r2SCAN+U predicts that CsCeIn2Cl6 [R3] has a μ_0M_s of 0.031 T. r2SCAN meta-GGA predicts that YAg [Cmcm, #63] has an E_form of -0.30 eV/atom. In the lab, YAg (Pm-3m) shows a formation enthalpy of -53.6 kJ/mol. r2SCAN meta-GGA predicts that Mg2Ag3Zn [Cmmm, #65] has an interband ε2 at 0.5 eV of 117, an interband ε2 at 0.75 eV of 60, an interband ε2 at 1 eV of 17, an interband ε2 at 1.25 eV of 8.4, an interband ε2 at 1.5 eV of 6.6 and an interband ε2 at 2 eV of 11. r2SCAN+rVV10 predicts that MnH2Se2 [C2/m, #12] has an interband ε2 at 3 eV of 6.4 and an interband ε2 at 5 eV of 3.8. r2SCAN meta-GGA gives NaLi2CuH4 [I-42m] a closest Cu–H contact distance of 1.62 angstrom, a closest Li–H contact distance of 1.91 angstrom and a closest Na–H contact distance of 2.26 angstrom. r2SCAN meta-GGA predicts that ScOsGe2 [Pbam, #55] has an E_form of -0.56 eV/atom. r2SCAN meta-GGA predicts that GaZrF5 [C2/c] has an average volume of gallium atoms by Bader partitioning of 25.6 Å3, an average volume of zirconium atoms by Bader partitioning of 10.0 Å3 and an average volume of fluorine atoms by Bader partitioning of 17.2 Å3. r2SCAN+U predicts that Rb2Cu3CrF12 [C2/m, #12] has a closest Cr–F contact distance of 1.82 angstrom, a closest Cu–F contact distance of 1.90 angstrom and a closest Rb–F contact distance of 2.92 angstrom.